DFT results

VPt (P4/mmm), +4.5% biaxial strain in the (100) plane by HSE12s => lowest Γ-point phonon frequency excluding acoustic modes (imaginary reported as negative) 133.9 cm⁻¹
cubic Ta2CrRu (Fm-3m) by GAM => theoretical bandgap 0.00 eV
tetragonal RbBaBi (P4/nmm) by r²SCAN => volumetric mass density 4.447 g/cc, average nearest-neighbour interatomic distance 3.693 Å, lattice parameter a 6.098 Å, lattice parameter c 8.672 Å, mean distance d_avg of the 8 nearest atoms from the Bi site 3.748 Å
orthorhombic ordered Si0.5Ge0.125Sn0.375 (Pmm2), ε_biax = -0.8% in the (010) plane by HSE06 (remark: without LO-TO splitting) => highest optical phonon frequency at Γ 444 cm⁻¹
tetragonal CaMg2H6 (P4/mmm), at the lattice parameters of SrMg2H6 by AM05+SOC (remark: without LO-TO splitting) => highest optical phonon frequency at Γ 1531 cm⁻¹
orthorhombic Hg4BrCl5I2 (Fmm2) by rVV10 (remark: doubtful) => orientationally averaged effective hole mass (harmonic average) 0.607 m_0
Rh5Au4 (I4/mmm) by PBEsol+DMFT => largest screened d-shell local moment in the paramagnetic phase 0.310 Bohr magnetons, maximum equal-time d-shell moment 1.303 Bohr magnetons, m*/m_band 1.344
hexagonal La2AgCuSi2 (P-6m2) by PET-OMat-S (machine-learned potential) => lowest Γ-point phonon frequency excluding acoustic modes (imaginary reported as negative) 54.36 cm⁻¹
trigonal Ti2V4CN5 (P3m1) by r²SCAN => total magnetic moment per atom 0.18 μ_B/atom
trigonal Y2C (diyttrium carbide) (P-3m1) by r2SCAN+SOC => ΔH_f -0.44 eV/atom
PtPdSi (P4/nmm) by MACE-MPA-0 (machine-learned potential) => atomic volume 14.8 A^3/atom
stannite Cu2HgGeS4 (I-42m), uniaxial strain ε = -1.5% along [110] by r²SCAN => lattice parameter a 5.465 Å, lattice parameter c 10.60 Å, volumetric mass density 5.545 g/cc, average nearest-neighbour interatomic distance 2.301 Å, shortest Cu–X distance (X in the first shell) 2.293 Å, longest Cu bond length in the first coordination shell 2.295 Å [lab value: unstrained Cu2HgGeS4 (tetragonal, low-temperature modification, I-42m): density = 5.5339 g/cm³ (X-ray density); unstrained Cu2HgGeS4 (I-42m): a = 5.49 Å]
CuAl2-type Ta2Ni, ε_biax = -3% in the (001) plane by HSE06 => lowest Γ-point phonon frequency excluding acoustic modes (imaginary reported as negative) 51.88 cm⁻¹
zinc-blende cadmium sulfide (F-43m), ε_biax = -0.5% in the (110) plane by PBEsol => atomic volume 24.7 A^3/atom [lab value: unstrained CdS (F-43m): volume = 24.81 Å³/atom (diffraction)]
InS (R3m) by r2SCAN+D4 => theoretical direct band gap 1.267 eV [lab value: InS (orthorhombic, Pnnm): smallest direct gap = 2.58 eV (single crystal, 10 K, optical absorption)]
monoclinic Na2LiTaSSe3 (Cm) by SG4 => ⟨ε_∞⟩ 2.675, long-wavelength refractive index n_∞ averaged over polarisation directions 1.635
PbZrO3 (Imma) by HSE06 => theoretical direct band gap 3.298 eV
monoclinic Ca2CoNi2 (C2/m) by PBEsol+SOC (remark: not the ground state) => theoretical bandgap 0.00 eV
trigonal ordered Cd0.875Hg0.125S (P3m1) by PBEsol => orientationally averaged effective hole mass (harmonic average) 0.321 m_0, VRH shear modulus G 17.13 GPa, Young's modulus (Voigt–Reuss–Hill average) 47.00 GPa, elastic tensor component C11 85.47 GPa, elastic tensor component C12 52.49 GPa
tetragonal NaBr (sodium bromide) (P42/mnm) by r²SCAN => static relative permittivity 3.7 [lab value: NaBr (Fm-3m): static permittivity = 5.78 (4.2 K)]
monoclinic ordered MoSe0.5Te1.5 (Pm) by LDA => ΔH_f -0.36 eV/atom
tetragonal BeTe (beryllium telluride) (P42/mnm) by r2SCAN+rVV10 => ΔH_f -0.38 eV/atom
tetragonal RbK2ReO4 (I-4), at 5 gigapascals by SevenNet-0 (machine-learned potential) => atomic volume 18.2 A^3/atom
tetragonal MoPt4 (I4/m), ε_biax = -1% in the (001) plane by HSE06 (remark: without LO-TO splitting) => highest optical phonon frequency at Γ 180 cm⁻¹